Calculated properties

| Crystal | Space group | System | Theory | Remark | Result | lab value |
|---|---|---|---|---|---|---|
| MgHgSeTe | P-4m2 | - | PET-OMat-S (machine-learned potential) | - | lowest optical phonon frequency at Γ (imaginary shown as negative) 24.57 1/cm | - |
| Y3HfO | Pm-3m | - | DFT (LDA) | - | E_form -1.3 eV atom⁻¹ | - |
| Rh8Ge | I4/mmm | +1.5% equibiaxial strain in (110) | DFT-r2SCAN | doubtful | strain energy 3.841 meV per atom | - |
| SrCd2YTe4 | P2/m | - | DFT-PBEsol | - | E_form -0.9 eV atom⁻¹ | - |
| GaAu2Mg | Fm-3m | fixed MgAu2Al cell | DFT-HSE06 | - | theoretical bandgap energy 0.0 eV | - |
| Ag3W | Pm-3m | - | rev-vdW-DF2 | doubtful: it includes the strain energy of another functional's geometry | E_form 1.0 eV atom⁻¹ | - |
| Ru2NiAl3 | P4/mmm | - | DFT-PBEsol | - | E_form -0.7 eV atom⁻¹ | - |
| Sn4S5Te3 | P3m1 | - | DFT (LDA) | - | density of states within about 0.4 eV of the Fermi energy 0.289 states/eV per atom | - |
| HgAgPS4 | I-4 | - | PET-MAD-S 1.6+D3(BJ) (machine-learned potential) | without LO-TO splitting | highest optical phonon frequency at Γ 517 1/cm | - |
| Ca2Co2CuO5 | Amm2 | +2% biaxial strain in the (001) plane, other dimensions held | PET-OMat-S (machine-learned potential) | - | strain energy 5.385 meV per atom; avg. in-plane stress (+ = tension) 3.287 GPa | - |
| In3BN2Sb2 | Pm | - | r2SCAN+D4+SOC | - | theoretical bandgap energy 0.0 eV | - |
| VInO4 | Cmcm | +1% equibiaxial strain in (001) | PET-MAD-S 1.6 (machine-learned potential) | - | atomic volume 14 Å³/atom | unstrained VInO4 (Cmcm): volume = 13.53 Å³/atom (diffraction) |
| SnGe2SiO8 | Cmmm | - | HSE06@PBE | - | theoretical bandgap energy 3.8 eV | - |
| GaSc5P6 | P4/mmm | - | DFT-r2SCAN | - | atomic volume 19 Å³/atom | - |
| La4PTe2O | P2/m | - | DFT (LDA) | - | theoretical bandgap energy 0.0 eV | - |
| Ga2Zn2Ca2Ba | R-3m | - | PET-OMat-S (machine-learned potential) | without LO-TO splitting | highest optical phonon frequency at Γ 191 1/cm | - |